Simulation summary

According to PET-OMat-S (machine-learned potential), Nb2MnFe (space group P4/mmm) has a volume per atom of 15 Å3/atom.
According to MACE-MPA-0 (machine-learned potential), HfSiO4 (space group Cmmm) (at 3 GPa) has a volume per atom of 10 Å3/atom. Measurements on HfSiO4 (I41/amd) at ambient pressure find a volume of 10.73 Å³/atom (diffraction).
According to PET-OMAD-S (machine-learned potential), ordered W0.5Mo0.5N (space group Imm2) (under biaxial strain of +0.8% in the (010) plane) has a volume per atom of 10 Å3/atom.
At the PBE+D3(BJ) level, W4Se5Te3 (space group P3m1) shows a volume per atom of 21 Å3/atom.
At the GFN1-xTB (tight binding) level, B2NP (space group Pmm2) (pressure: 1 GPa) shows a volume per atom of 12 Å3/atom.
According to PBEsol, NaLiNb2O6 (space group R3) has a volume per atom of 11 Å3/atom.
At the MACE-MPA-0 (machine-learned potential) level, Mg4HfZrO8 (space group C2/m) shows a volume per atom of 12 Å3/atom.
According to LDA, 3R-NbS2 (space group R3m) has a volume per atom of 18 Å3/atom.